How well do first-principles methods describe C8H24Cl2N4 (P21/c)?

Volume
- expt.: 8.97 Å³/atom (100 K, diffraction)
- calculated, PBEsol: 8.504 Å³/atom
- calculated, r²SCAN+rVV10: 8.52 Å³/atom
- calculated, r2SCAN: 8.57 Å³/atom